Simulation summary

| Crystal | Space group | Case | Functional | Computed energy band gap [eV] | measured |
|---|---|---|---|---|---|
| ordered Sn0.5Ge0.5O2 | Cmmm | (001) plane strained biaxially by +3% | AM05 | 0.8 | - |
| ordered InP0.5Sb0.5 | P3m1 | with the lattice vectors of In2AsSb | HSE | 0.0 | - |
| TiGeSi2O8 | P3m1 | - | PBE0 | 7.0 | - |
| MgPb2S2Se | P-3m1 | (0001) plane strained biaxially by +2% | GW (G0W0@LDA) | 1.1 | - |
| intermetallic Ru5Rh | P-3m1 | - | AM05 | 0.0 | - |
| ordered LiCl0.8Br0.2 | I4/mmm | - | HSE03 | 6.9 | - |
| Al2InN3 | Immm | on the lattice of Sc2InN3 | HSE03 | 2.0 | - |
| NaLaTi2O6 | P4/mmm | on the lattice of NaLaZr2O6 | r2SCAN0 | 3.9 | - |
| Y3Sc2InAs6 (yttrium scandium indium arsenide) | P3m1 | - | WC | 0.0 | - |
| MgScAlO4 (magnesium scandium aluminum oxide) | R3m | ε_[11-20] = -0.8%, uniaxial | GGA-PBE | 4.2 | - |
| ScLuSi2O7 | C2 | - | PW91 | 4.7 | - |
| Mg2GeZnO4 | R3m | - | AM05 | 1.7 | - |
| ZnAg2SiSe4 | C2 | I-4 site ordering | HSE | 1.8 | - |
| TaMoC2 (tantalum molybdenum carbide) | P4/mmm | uniaxial [110] strain of +2%, laterally clamped | AM05 | 0.0 | - |
| rock-salt LiCl | Fm-3m | +0.8% biaxial strain in the (110) plane | GW (G0W0@PBE) | 9.1 | unstrained LiCl (rock salt, Fm-3m): band gap 9.4 eV (mostly low-temperature values) |
| Ge2PtS4Se2 | P-3m1 | on the lattice of Sn2PtS4Se2 | r2SCAN+rVV10 | 0.0 | - |
| WC-type molybdenum mononitride | P-6m2 | - | r²SCAN | 0.0 | MoN (hexagonal, ordered, P63mc): band gap 0 eV (a metal, no gap) |
| paraelectric SnPS3 | - | - | HSE06@PBE | 2.5 | - |
| Ba2PbWO6 | I4/m | on the lattice of Ba2CaWO6 | HSE06@PBE | 2.7 | - |
| Y2Sc2InN5 (yttrium scandium indium nitride) | I4/mmm | - | rSCAN | 0.7 | - |
| SnSeTe | P63mc | P = 0.5 GPa | LAK | 0.0 | - |
| ordered Mg0.375Zn0.625O | Pm | Pm ordering, 46% unlike pairs | r²SCAN | 2.1 | - |
| Mo4SSeTe6 | Pm | ε_[010] = +0.75%, uniaxial | r²SCAN | 0.7 | - |
| zirconium nickel tin (ZrNiSn) | F-43m | with the lattice vectors of ZrPtSn | WC | 0.4 | unstrained ZrNiSn (half-Heusler, F-43m): band gap 0.5 eV (single crystal, angle-resolved photoemission spectroscopy) |